DFT results

Calculations on Y3PtZn3Si2 (No. 189) with r2SCAN yield a lattice constant a of 6.890 Å, a lattice constant c of 4.210 Å, a density of 6.851 g/cm³ and a mean distance to the nearest neighbour of 2.736 Å.
As measured, Mo2CoB2 (Immm) has a = 3.166, b = 4.568, c = 7.091 Å (powder XRD, on the paper's own axes). With r2SCAN, we obtain for Mo2CoB2 (Immm) a lattice constant a of 3.155 Å, a lattice constant b of 4.538 Å, a lattice constant c of 7.078 Å, a density of 8.930 g/cm³, a mean distance to the nearest neighbour of 2.087 Å and a shortest distance from B to its first shell of neighbours of 1.866 Å.
Calculations on LiFeF4 (No. 65) (+1.6% uniaxial strain parallel to [100]) with HSE06 yield a lattice constant a of 6.498 Å, a lattice constant b of 6.758 Å, a lattice constant c of 3.057 Å, a density of 3.434 g/cm³, a mean distance to the nearest neighbour of 1.944 Å and a shortest distance from Fe to its first shell of neighbours of 1.883 Å.
Calculations on PtPd2Cd (No. 65) with r2SCAN yield a lattice constant a of 5.761 Å, a lattice constant b of 5.780 Å, a lattice constant c of 3.825 Å, a density of 13.57 g/cm³, a mean distance to the nearest neighbour of 2.796 Å and a mean distance from Cd to its 12 nearest neighbours of 2.826 Å.
With r2SCAN, we obtain for Y2CuZnAs2O2 (P-4m2) (+2.4% biaxial strain in the (110) plane) a lattice constant a of 3.882 Å, a lattice constant c of 9.218 Å, a density of 5.846 g/cm³, a mean distance to the nearest neighbour of 2.378 Å, a shortest distance from As to its first shell of neighbours of 2.517 Å and a longest distance from As to its first shell of neighbours of 2.517 Å.
With r2SCAN, we obtain for Ba3SrNb2O9 (No. 164) (under biaxial strain of +2.4% in the (0001) plane) a lattice constant a of 6.100 Å, a lattice constant c of 7.424 Å, a density of 5.756 g/cm³, a mean distance to the nearest neighbour of 2.189 Å, a shortest distance from Nb to its first shell of neighbours of 1.901 Å and a longest distance from Nb to its first shell of neighbours of 1.901 Å.
With r2SCAN, we obtain for Li2CaBr4 (C2/m) a lattice constant a of 13.71 Å, a lattice constant b of 4.291 Å, a lattice constant c of 7.060 Å, a density of 3.083 g/cm³, a mean distance to the nearest neighbour of 2.563 Å and a β of the conventional cell of 104.3 °.
With HSE06, we obtain for Fr2CuAgTiTe4 (C222) a lattice constant a of 6.592 Å, a lattice constant b of 15.60 Å, a lattice constant c of 6.342 Å, a density of 5.988 g/cm³ and a mean distance to the nearest neighbour of 2.938 Å.
With HSE06, we obtain for CsLiSnBr4Cl2 (No. 5) (under biaxial strain of -3% in the (001) plane) a lattice constant a of 6.616 Å, a lattice constant b of 11.64 Å, a lattice constant c of 8.255 Å, a density of 3.394 g/cm³, a mean distance to the nearest neighbour of 2.637 Å and a shortest distance from Br to its first shell of neighbours of 2.603 Å.
With r2SCAN, we obtain for GaAlNP (No. 160) (under biaxial strain of -0.5% in the (0001) plane) a lattice constant a of 3.502 Å, a lattice constant c of 17.39 Å, a density of 3.822 g/cm³, a mean distance to the nearest neighbour of 2.030 Å, a shortest distance from Ga to its first shell of neighbours of 2.108 Å and a longest distance from Ga to its first shell of neighbours of 2.322 Å.
Calculations on WHfS4 (P-6m2) with r²SCAN+D3(BJ) yield a lattice constant a of 3.339 Å, a lattice constant c of 12.35 Å, a density of 6.833 g/cm³ and a mean distance to the nearest neighbour of 2.476 Å.
With r2SCAN, we obtain for CdMg3S2Te2 (No. 6) (under biaxial strain of +0.75% in the (001) plane) a lattice constant a of 7.522 Å, a lattice constant b of 4.347 Å, a lattice constant c of 7.460 Å, a density of 3.648 g/cm³, a mean distance to the nearest neighbour of 2.551 Å and a shortest distance from Te to its first shell of neighbours of 2.730 Å.
Measurements on unstrained ZnO (P63mc) find a density of 5.606 g/cm³ (bulk). Calculations on ZnO (No. 108) (under biaxial strain of -3% in the (110) plane) with r2SCAN yield a lattice constant a of 6.392 Å, a lattice constant c of 5.047 Å, a density of 5.250 g/cm³, a mean distance to the nearest neighbour of 1.888 Å, a shortest distance from O to its first shell of neighbours of 1.871 Å and a longest distance from O to its first shell of neighbours of 2.006 Å.
With PBEsol, we obtain for Ag2CuIn (No. 25) a lattice constant a of 3.156 Å, a lattice constant b of 3.469 Å, a lattice constant c of 6.050 Å, a density of 9.878 g/cm³ and a mean distance to the nearest neighbour of 2.745 Å.
With r2SCAN, we obtain for RaPdCl6 (No. 166) a lattice constant a of 9.499 Å, a lattice constant c of 8.176 Å, a density of 4.250 g/cm³ and a mean distance to the nearest neighbour of 2.455 Å.
With r2SCAN, we obtain for CaRhSn (No. 129) a lattice constant a of 4.445 Å, a lattice constant c of 7.050 Å, a density of 6.240 g/cm³, a mean distance to the nearest neighbour of 2.818 Å and a mean distance from Ca to its 8 nearest neighbours of 3.165 Å.
Calculations on CaAg4Sb2 (No. 166) with r2SCAN yield a lattice constant a of 4.716 Å, a lattice constant c of 24.38 Å, a density of 7.586 g/cm³ and a mean distance to the nearest neighbour of 2.880 Å.
As measured, unstrained V2GaC (MAX phase, P63/mmc) has a = 2.93, c = 12.84 Å. As measured, unstrained V2GaC (P63/mmc) has a density of 6.39 g/cm³ (theoretical density from lattice parameters). With r2SCAN, we obtain for V2GaC (P63/mmc) (+1.5% biaxial strain in the (0001) plane) a lattice constant a of 2.961 Å, a lattice constant c of 12.64 Å, a density of 6.355 g/cm³, a mean distance to the nearest neighbour of 2.189 Å, a shortest distance from Ga to its first shell of neighbours of 2.693 Å and a longest distance from Ga to its first shell of neighbours of 2.961 Å.
Calculations on Mg2AuGaSe4 (No. 121) (pressure: 4 GPa) with HSE06 yield a lattice constant a of 5.858 Å, a lattice constant c of 11.14 Å, a density of 5.481 g/cm³, a mean distance to the nearest neighbour of 2.439 Å, a shortest distance from Mg to its first shell of neighbours of 2.512 Å and a longest distance from Mg to its first shell of neighbours of 2.512 Å.
With r2SCAN, we obtain for Nb4B2SnAs (No. 187) a lattice constant a of 3.349 Å, a lattice constant c of 12.92 Å, a density of 7.764 g/cm³ and a mean distance to the nearest neighbour of 2.407 Å.
With r2SCAN, we obtain for TaNbV3 (No. 8) (pressure: 6 GPa) a lattice constant a of 9.786 Å, a lattice constant b of 3.091 Å, a lattice constant c of 6.784 Å, a density of 9.571 g/cm³, a mean distance to the nearest neighbour of 2.586 Å and a shortest distance from Nb to its first shell of neighbours of 2.629 Å.
When GaN (P63mc) is measured, a = 3.18, c = 5.16 Å and the density is 6.1 g/cm³ (wurtzite, 300 K). With r2SCAN, we obtain for hexagonal GaN a lattice constant a of 3.183 Å, a lattice constant c of 5.184 Å, a density of 6.114 g/cm³, a mean distance to the nearest neighbour of 1.946 Å and a shortest distance from Ga to another atom of 1.946 Å.
Calculations on Ti3C2N (No. 164) with r2SCAN yield a lattice constant a of 3.036 Å, a lattice constant c of 7.450 Å, a density of 5.072 g/cm³, a mean distance to the nearest neighbour of 2.133 Å, a shortest distance from N to its first shell of neighbours of 2.162 Å and a longest distance from N to its first shell of neighbours of 2.162 Å.
Measurements on Ta2Ni (I4/mcm) find a = 6.216, c = 4.872 Å (diffraction). Calculations on CuAl2-type Ta2Ni with r2SCAN yield a lattice constant a of 6.189 Å, a lattice constant c of 4.842 Å, a density of 15.06 g/cm³, a mean distance to the nearest neighbour of 2.556 Å, a shortest distance from Ni to its first shell of neighbours of 2.421 Å and a longest distance from Ni to its first shell of neighbours of 2.624 Å.